delafossite AgInO2 by DFT-r2SCAN → calculated energy gap 0.7 eV; vs measured: optical gap = 2.1 eV (from a Tauc plot, at an unstated temperature, by diffuse reflectance, on a powder)
InTeS2 (R-3m), (11-20) surface, 5.7 Å film by DFT (LDA) → calculated energy gap 0.0 eV
HfLuO5Sc (Cmc2_1, no. 36), neutral antisite Hf on the Sc sublattice, vs. pure elements, 32 atoms/cell by DFT-r2SCAN (remark: doubtful) → defect formation enthalpy ΔH_f 2.5 eV
BaGa2Si2Sr2 (Immm, no. 71) by HSE12s → calculated energy gap 0.0 eV
CoNi5Pd2 (Immm, no. 71), (0 0 1)-oriented surface, 22.5 Å thin film by DFT-r2SCAN → mean nearest-neighbor separation 2.458 Å, z_max − z_min of the slab's atomic positions 21.84 Å, minimum atomic pair distance r_min 2.419 Å
AgGaO8Se2 (C2/m, no. 12) by SevenNet-l3i5 (machine-learned potential) → bulk elastic modulus 34 GPa
Au15Pt (P-6m2, no. 187), neutral Au monovacancy (site 5 of 5), 32-atom simulation cell, Pt-rich chemical potentials by PET-OMat-S (machine-learned potential) → defect formation enthalpy ΔH_f 0.4 eV
Ca2CdO3 (P-3m1, no. 164), (10-10)-oriented surface, 11.7 Å thin film by DFT-HSE06 → mean nearest-neighbor separation 2.249 Å, z_max − z_min of the slab's atomic positions 10.43 Å, minimum atomic pair distance r_min 2.116 Å
CsCuNa2S2 (I4/mmm, no. 139) by DFT-HSE06 → calculated direct gap E_g,dir 3.732 eV
BaGeOsO6 (P312), (11-20) surface, 5.2 Å film by DFT-HSE06 → VBM depth below vacuum 6.7 eV
CNNa (Pnma, no. 62) by DFT (LDA) (remark: doubtful: it includes the strain energy of another functional's geometry) → enthalpy of formation -0.1 eV/atom; vs measured: CNNa (Fm-3m): formation enthalpy = -89.79 kJ/mol, or -0.3102 eV/atom (298 K)
Au2BaSnSr (C2, no. 5) by DFT-PBEsol → D(E) averaged from about 0.4 eV below to about 0.4 eV above E_F 0.402 states/eV per atom, formation energy referenced to the Immm phases of Ba2Au2Sn and Sr2Au2Sn 9.152 meV per atom
CsLuTe2 (R-3m, no. 166), (11-20)-oriented surface, 8.8 Å thin film by DFT-PBEsol → electron affinity 2.6 eV
Ag5MgY4 (P4/mmm, no. 123), neutral Ag interstitial, vs. pure elements, 40 atoms/cell by DFT-r2SCAN (remark: doubtful) → defect formation enthalpy ΔH_f 1.7 eV
C2Nb3Ti3 (Pmm2, no. 25) by PET-MAD-S 1.6 (machine-learned potential) → volume per atom 15 Å^3/atom
Ba3CaNi (R-3m, no. 166), Cu substituting for Ni, 1-in-7 replacement by DFT-r2SCAN → substitutional energy -0.1 eV
Na2P2Th (P-3m1, no. 164), (10-11)-oriented surface, 10.1 Å thin film by r2SCAN+D4+SOC → VBM depth below vacuum 3.6 eV
Ga3InSSe2Te (Pm, no. 6) by GW (G₀W₀@r2SCAN) → calculated energy gap 1.8 eV
SnGe (Pmma), (001) surface, 6.2 Å film, hydrogen-capped by DFT-HSE06 (remark: doubtful: it includes the strain energy of another functional's geometry) → surface energy referenced to the bulk and molecular H2 0.801 J m⁻²
Au2Ag7Ga2 (C2/m) by PET-MAD-S 1.6 (machine-learned potential) → Hill shear modulus 20.43 GPa, Young's modulus (Voigt–Reuss–Hill average) 56.71 GPa, Poisson's ratio (Hill) 0.388, polycrystalline longitudinal sound velocity 3.168 km/s, shear sound speed (polycrystalline) 1.357 km/s, θ_D from the mean sound velocity 175.8 K
SrCoO6At (P312), (11-20) surface, 5.2 Å film by HISS+SOC → calculated direct gap E_g,dir 3.192 eV
La3YPtCu3 (Pmm2) by MACE-MPA-0 (machine-learned potential) → enthalpy of formation -0.4 eV/atom
TiVMoCo (F-43m), (110) surface, 4.2 Å film by DFT-r2SCAN → calculated energy gap 0.0 eV
MgTi5 (P-6m2), (11-20) surface, 5.8 Å film by r2SCAN+rVV10 (remark: doubtful: it includes the strain energy of another functional's geometry) → surface energy σ 1.9 J m⁻²
Fe3Ni2Pd3Pt (Cm, no. 8) by DFT-r2SCAN → D(E) averaged from about 0.4 eV below to about 0.4 eV above E_F 0.687 states/eV per atom, spin polarization near E_F -64.23 %, maximum local spin moment 3.353 Bohr magnetons, formation energy referenced to the C2/m phases of Fe3Pt4Ni2 and Fe3Pd4Ni2 -0.324 meV per atom
K2S5Sn2 (C2/c, no. 15), Cl substituting for S (site 1 of 3), 1-in-20 replacement by DFT-PBEsol (remark: doubtful: the moment doesn't fit the electron count, so bands are partly filled on this k-mesh) → net magnetic moment of the simulation cell (spin only) 0.889 Bohr magnetons, maximum local spin moment 0.086 Bohr magnetons
Cu3Pd5 (Cmmm, no. 65), Li substituting for Cu (next to 2 Cu and 10 Pd), 1-in-12 replacement by DFT-r2SCAN → a-axis lattice constant 7.388 Å, b-axis lattice constant 7.745 Å, lattice parameter c 3.840 Å, mean dopant-site bond length (CN = 12) 2.698 Å, atomic volume change ΔΩ/Ω_0 0.053 %
PdPt2 (I4/mmm, no. 139), (1 1 0)-oriented surface, 9.8 Å thin film by MS-B86bl → D(E) averaged from about 0.2 eV below to about 0.2 eV above E_F 1.720 states/eV per atom
Au2Cu (P-62m, no. 189) by r2SCAN-L → D(E) averaged from about 0.4 eV below to about 0.4 eV above E_F 0.297 states/eV per atom
I6VZr (P-31m, no. 162), Se substituting for I, 1-in-18 replacement by PBEsol+DMFT (remark: not the ground state) → highest long-lived on-site d-electron moment in the paramagnetic (PM) phase 3.035 Bohr magnetons, largest instantaneous d-shell magnetic moment 3.186 Bohr magnetons
CoGa3 (P42/mnm) by DFT-PBEsol → a-axis lattice constant 6.192 Å, lattice parameter c 6.378 Å, crystallographic density D_x 7.282 g/cm^3, mean nearest-neighbor separation 2.350 Å, minimum atomic pair distance r_min 2.346 Å; vs measured: a = 6.23, c = 6.431 Å (tetragonal)
AlAu (Pnma, no. 62) by DFT-PBEsol → volume per atom 17 Å^3/atom